Simulation summary

1. VSnSe4 (P2/m), two-dimensional crystal, 1 layer: vdW-DF-cx (remark: doubtful: it includes the strain energy of another functional's geometry) energy of formation -0.4 eV/atom
2. YInN2 (P3m1): PBEsol density 5.848 g/cm³, mean distance to the nearest neighbour 2.188 Å, lattice constant a 3.690 Å, lattice constant c 16.74 Å, mean distance from In to its 4 nearest neighbours 2.192 Å
3. SnGeSiN4 (P2_1/m): PBE mean electron mass 0.28 m_e
4. CrMnO4 (P21/m), N substituting for O (next to 2 Cr and 1 Mn), 6.25% N: PBEsol lattice constant a 4.645 Å, lattice constant b 2.854 Å, lattice constant c 9.117 Å, mean distance from the doped site to its 3 nearest neighbours 1.831 Å, change in volume per atom -0.167 %
5. AlVSe4 (P2/m), two-dimensional crystal, 2 layers: PBE+D3(BJ) calculated band gap 0.0 eV
6. NiAs-type SnCu(10-10) surface, 10.6 Å film: LDA mean distance to the nearest neighbour 2.534 Å, distance between the film's outermost nuclei 8.997 Å, shortest distance between two atoms 2.460 Å
7. 3R-gallium selenide, neutral Se_i defect, 28-atom cell: PBE+D3(BJ) calculated widest gap near the Fermi level 0.629 eV, calculated gap between filled and empty levels 0.629 eV; vs lab value: undoped GaSe (R3m): band gap 2.0 eV
8. fcc nickel: rSCAN volume 11 Å³/atom; vs lab value: volume 10.94 Å³/atom (diffraction)
9. PbTa3C2Ge2 (Cmm2): SCAN (remark: doubtful: the average over energy may be far from the value at the Fermi level itself, and can even change the other way) density of states within about 0.4 eV of the Fermi level 0.519 states/eV per atom
10. ordered Ga0.375Al0.625P (P3m1), S_P defect (next to 2 Al and 2 Ga), 1 in 16: PBEsol substitution energy 0.2 eV
11. rock-salt HfN (Fm-3m), O substituting for N, 1 in 16: PBE lattice constant a 4.552 Å, mean distance from the doped site to its 6 nearest neighbours 2.377 Å, change in volume per atom 0.289 %
12. InGaO3 (R32), Mo substituting for In, 1 in 8: PBEsol (remark: doubtful: the moment doesn't fit the electron count, so bands are partly filled on this k-mesh) calculated widest gap near the Fermi level 1.451 eV, calculated gap between filled and empty levels 0.000 eV; vs lab value: undoped InGaO3 (β-Ga2O3 type, C2/m): band gap 3.3 eV (approximate)